When Ga₂BAs₃ (space group #44) is calculated with hybrid DFT (HSE06), the calculated VBM–CBM gap is 1.17 eV.
We ran DFT (LDA) on a sheet of In2S3 (space group R-3m) (2 layers) and found that its valence band maximum below the vacuum level is 6.77 eV.
We ran DFT (LDA) on CsAgF₃ (space group #140) and found that its N(E) within ~0.4 eV of EF is 0.246 states/eV per atom.
We ran MACE-MPA-0 (machine-learned potential) on a neutral Sb vacancy in In3P2Sb (space group P3m1) (24-atom cell, from the pure elements) and found that its defect formation enthalpy ΔHf is 1.14 eV.
When the (100) surface plane of Ti₂SiGe (space group #12) (slab thickness = 6.5 Å) is calculated with DFT-PBEsol, the calculated VBM–CBM gap is 0.00 eV.
When the (0001) surface plane of trigonal tellurium (space group #152) (slab thickness = 4.0 Å) is calculated with hybrid DFT (HSE06), the workfunction is 4.30 eV. Measurements on Te (P3121) find a work function of 4.98 eV.
When the (111) surface plane of NiCu₂ (space group #225) (slab thickness = 9.5 Å) is calculated with vdW-DF-cx, the calculated VBM–CBM gap is 0.00 eV.
When a Mg_Ga center in GaAl₃As₂SbP (space group #6) (substitution level 1/4) is calculated with DFT-PBE, the calculated largest energy gap near the Fermi level is 0.237 eV and the calculated E_LUMO − E_HOMO is 0.000 eV.
We ran r2SCAN+rVV10 on the (001) surface plane of C49 hafnium digermanide (slab thickness = 9.4 Å) and found that its N(E) within ~0.2 eV of EF is 0.317 states/eV per atom.
When rock-salt SnTe (space group Fm-3m) is calculated with DFT-PBEsol, the volume per atom is 31.1 A^3/atom. In the lab, it shows a volume of 31.55 Å³/atom (diffraction).
We ran WC on the (110) surface plane of zincblende indium monoantimonide (slab thickness = 18.4 Å) (remark: doubtful: it includes the strain energy of another functional's geometry) and found that its surface energy per unit area is 0.47 J m⁻².
When the (112̄0) surface plane of O3-potassium chromium disulfide (slab thickness = 7.2 Å) is calculated with DFT-PBEsol, the maximum local spin moment is 2.802 μB.
When a two-dimensional structure of HfPtS₄ (space group #10) (1-layer-thick film) is calculated with DFT (LDA) (remark: doubtful: the cell's symmetry or starting geometry may have kept it from a lower structure), the electron affinity is 5.49 eV.
We ran MACE-MPA-0 (machine-learned potential) on a Bi_Zn center (site 1 of 2) in 4H-zinc(II) sulfide (substitution level 1/16) and found that its ΔE_sub is 2.50 eV.
We ran DFT-PBEsol on the (100) surface plane of NaTaO₃ (sodium metatantalate) (space group #63) (slab thickness = 3.6 Å) and found that its electron affinity is 3.52 eV.
We ran DFT-PBE on the (11-20) surface of LiNbS3 (space group R3c) (12.6 Å film) and found that its surface energy per unit area is 0.26 J m⁻².